r2SCAN0 run on antifluorite Li2S finished: formation energy = -1.57 eV/atom [experiment: formation enthalpy -441 kJ/mol (298 K)]
HSE06+D3 run on intermetallic HfAu2 [I4/mmm] finished: formation energy = -0.61 eV/atom
r2SCAN+D4 run on anti-CdI2-type Ta2C finished: formation energy = -0.70 eV/atom [experiment: formation enthalpy -208.4 kJ/mol (298.15 K)]
RPBE run on Ba1 Cu1 F1 Se1 [P4/nmm] finished: formation energy = -1.95 eV/atom
DFT (LDA) run on delta-AlO(OH) [Pmn21] finished: formation energy = -2.66 eV/atom [experiment: Al2O3(H2O) (boehmite, Cmcm): formation enthalpy -471 kcal/mol (298 K)]
rVV10 run on CsCl-type NiGa finished: formation energy = -0.28 eV/atom [experiment: formation enthalpy -91 kJ/mol (B2)]
r2SCAN-L run on tetragonal Ni3P finished: formation energy = -0.37 eV/atom [experiment: formation enthalpy -200.2 kJ/mol (298 K, relative to white phosphorus)]
LAK run on tetragonal BaTiO3 [P4mm] finished: formation energy = -3.40 eV/atom [experiment: formation enthalpy -1659.8 kJ/mol (298 K)]
optB86b-vdW run on half-Heusler HfPtSn finished: formation energy = -0.96 eV/atom
r2SCAN+rVV10, corrected for spin-orbit coupling run on stibnite Sb2S3 [Pnma] finished: formation energy = -0.31 eV/atom [experiment: formation enthalpy -35.7 kcal/mol, or -0.31 eV/atom (291 K)]
revTPSS run on zircon-type ErVO4 finished: formation energy = -3.02 eV/atom
DFT (PBEsol) run on intermetallic LaRh [Cmcm] finished: formation energy = -0.67 eV/atom [experiment: formation enthalpy -113 kJ/mol (298 K, high temperature calorimetry)]
r2SCAN+D4 run on cesium hafnium fluoride (Cs2HfF6) [P-3m1] finished: formation energy = -3.74 eV/atom
DFT (r2SCAN) run on AlB2-type ZrB2 finished: formation energy = -1.06 eV/atom [experiment: formation enthalpy -78 kcal/mol (hexagonal)]
BEEF-vdW run on cesium gadolinium zinc telluride (CsGdZnTe3) [Cmcm] finished: formation energy = -1.15 eV/atom
MS2 run on rock-salt HfC [Fm-3m] finished: formation energy = -0.95 eV/atom [experiment: formation enthalpy -208 kJ/mol (298 K)]
hybrid DFT (HSE06) run on hexagonal Pd2Ge [P-62m] finished: formation energy = -0.69 eV/atom
hybrid DFT (HSE06) run on α-AgGaO2 [R-3m] finished: formation energy = -1.28 eV/atom
vdW-DF-cx run on half-Heusler HfCoSb [F-43m] finished: formation energy = -0.72 eV/atom
revTPSS run on Ni1 P1 S3 [C2/m] (remark: it relaxed far from the starting structure) finished: formation energy = -0.26 eV/atom
PBE+D3 run on Bi1 I1 Se1 [Pnma] finished: formation energy = -0.43 eV/atom [experiment: formation enthalpy -27.2 kcal/mol (vapour pressure measurement)]
PBE+U run on Li1 Mn1 O4 P1 [Pnma] finished: formation energy = -2.55 eV/atom
DFT (PBEsol) run on Cs2 Ge3 S8 Zn1 [P21/c] finished: formation energy = -0.74 eV/atom
PBE+D3 run on monoclinic TlGaSe2 (remark: D3 may have made this false; it relaxed far from the starting structure) finished: formation energy = -0.57 eV/atom